Calculated properties

Al4NP2Sb (P-4m2) was studied in HSE06 hybrid DFT, where its cell parameter a equals 3.822 Å, its unit-cell parameter c equals 10.40 Å, its density equals 3.339 g/cm^3, its average distance from each atom to its closest neighbor equals 2.265 Å, its minimum first-shell distance around P equals 2.349 Å and its distance from P to its farthest first-shell neighbor equals 2.354 Å.
ZrS3 (P21/m) (+3% uniaxial strain along [010]) was studied in r2SCAN+D3(BJ), where its cell parameter a equals 5.107 Å, its b lattice parameter equals 3.743 Å, its unit-cell parameter c equals 8.905 Å, its density equals 3.686 g/cm^3, its average distance from each atom to its closest neighbor equals 2.345 Å and its minimum first-shell distance around Zr equals 2.626 Å. In experiments on ZrS3 (P21/m), a = 5.12, b = 3.62, c = 8.98 Å (powder X-ray diffraction, on the paper's own axes). In experiments on unstrained ZrS3 (monoclinic, P21/m), the density is 3.66 g/cm³ (298 K).
Within r2SCAN meta-GGA, SnSiC (P-3m1) (+3% uniaxial strain along [1-100]) is found to have a cell parameter a of 3.731 Å, a unit-cell parameter c of 9.240 Å, a density of 4.821 g/cm^3, an average distance from each atom to its closest neighbor of 2.040 Å, a minimum first-shell distance around C of 1.558 Å and a distance from C to its farthest first-shell neighbor of 1.558 Å.
Y2NBi (P4/nmm) (+1% biaxial strain in the (110) plane) was studied in r2SCAN meta-GGA, where its cell parameter a equals 4.564 Å, its unit-cell parameter c equals 9.153 Å, its density equals 6.982 g/cm^3, its average distance from each atom to its closest neighbor equals 2.505 Å, its minimum first-shell distance around Bi equals 3.207 Å and its distance from Bi to its farthest first-shell neighbor equals 3.908 Å.
monoclinic ZrO2 (P2_1/c) (-3.6% uniaxial deformation along [010]) was studied in r2SCAN meta-GGA, where its cell parameter a equals 5.221 Å, its b lattice parameter equals 5.038 Å, its unit-cell parameter c equals 5.417 Å, its density equals 5.829 g/cm^3, its average distance from each atom to its closest neighbor equals 2.067 Å and its minimum first-shell distance around Zr equals 2.032 Å. Experiment gives ZrO2 (P21/c) a = 5.151, b = 5.212, c = 5.317 Å (high-resolution neutron powder diffraction, on the paper's own axes). Experiment gives unstrained ZrO2 (monoclinic, P21/c) a density of 5.83 g/cm³ (theoretical density).
BiSBr (P2_1/m) (+1.6% (100) biaxial strain) was studied in HSE06+D3, where its cell parameter a equals 6.030 Å, its b lattice parameter equals 4.158 Å, its unit-cell parameter c equals 7.494 Å, its density equals 5.673 g/cm^3, its average distance from each atom to its closest neighbor equals 2.731 Å and its minimum first-shell distance around S equals 2.591 Å. Experimentally, unstrained BiSBr (Pnma) has a density of 6.83 g/cm³ (298 K, X-ray).
Within HSE06+D3, PNO2F6 (Cmmm) (1.5 GPa) is found to have a cell parameter a of 6.428 Å, a unit-cell parameter c of 5.220 Å, a density of 2.797 g/cm^3, an average distance from each atom to its closest neighbor of 1.462 Å, a minimum first-shell distance around P of 1.600 Å and a distance from P to its farthest first-shell neighbor of 1.615 Å.
Within r2SCAN+D3(BJ), Mo3WSSe7 (P3m1) is found to have a cell parameter a of 3.283 Å, a unit-cell parameter c of 25.89 Å, a density of 7.259 g/cm^3, an average distance from each atom to its closest neighbor of 2.506 Å, a minimum first-shell distance around S of 2.420 Å and a distance from S to its farthest first-shell neighbor of 2.420 Å.
In4Li5 (P-3m1) was studied in r2SCAN meta-GGA, where its cell parameter a equals 4.754 Å, its unit-cell parameter c equals 8.866 Å, its density equals 4.727 g/cm^3 and its average distance from each atom to its closest neighbor equals 2.887 Å.
AgRuMo6 (Pm-3) was studied in r2SCAN meta-GGA, where its cell parameter a equals 4.994 Å, its density equals 10.46 g/cm^3 and its average distance from each atom to its closest neighbor equals 2.506 Å.
Within r2SCAN meta-GGA, Sc2RbF7 (Cmmm) is found to have a cell parameter a of 6.519 Å, a b lattice parameter of 10.77 Å, a unit-cell parameter c of 4.072 Å, a density of 3.581 g/cm^3 and an average distance from each atom to its closest neighbor of 2.140 Å.
Within r2SCAN meta-GGA, trigonal BaSi2 (P-3m1) (+2.4% uniaxial strain along [0001]) is found to have a cell parameter a of 4.042 Å, a unit-cell parameter c of 5.507 Å, a density of 4.124 g/cm^3, an average distance from each atom to its closest neighbor of 2.743 Å, a minimum first-shell distance around Ba of 3.338 Å and a distance from Ba to its farthest first-shell neighbor of 3.338 Å. Measurements on BaSi2 (high-pressure form, EuGe2 type, P-3m1) find a = 4.047, c = 5.33 Å (X-ray diffraction) and a density of 4.26 g/cm³.
Within r2SCAN meta-GGA, ordered BeS0.5Te0.5 (I-42d) (+2.4% (001) biaxial strain) is found to have a cell parameter a of 5.392 Å, a unit-cell parameter c of 10.29 Å, a density of 3.943 g/cm^3, an average distance from each atom to its closest neighbor of 2.237 Å, a minimum first-shell distance around S of 2.165 Å and a distance from S to its farthest first-shell neighbor of 2.165 Å.
Within r2SCAN meta-GGA, SrMgPdSi2 (F222) is found to have a cell parameter a of 6.035 Å, a b lattice parameter of 6.039 Å, a unit-cell parameter c of 10.85 Å, a density of 4.611 g/cm^3, an average distance from each atom to its closest neighbor of 2.648 Å and a mean Pd–neighbor distance (4 nearest neighbors) of 2.623 Å.
Within r2SCAN meta-GGA, elpasolite AlNaK2F6 is found to have a cell parameter a of 8.068 Å, a density of 3.063 g/cm^3 and an average distance from each atom to its closest neighbor of 2.063 Å. As measured, it has a = 8.118 Å (295 K, powder X-ray diffraction) and a density of 3.002 g/cm³ (elpasolite, calculated from X-ray cell).
Within r2SCAN meta-GGA, Ag2Zn2In2TeSe5 (P1) is found to have a cell parameter a of 7.329 Å, a b lattice parameter of 7.356 Å, a unit-cell parameter c of 7.405 Å, a density of 5.600 g/cm^3 and an average distance from each atom to its closest neighbor of 2.516 Å.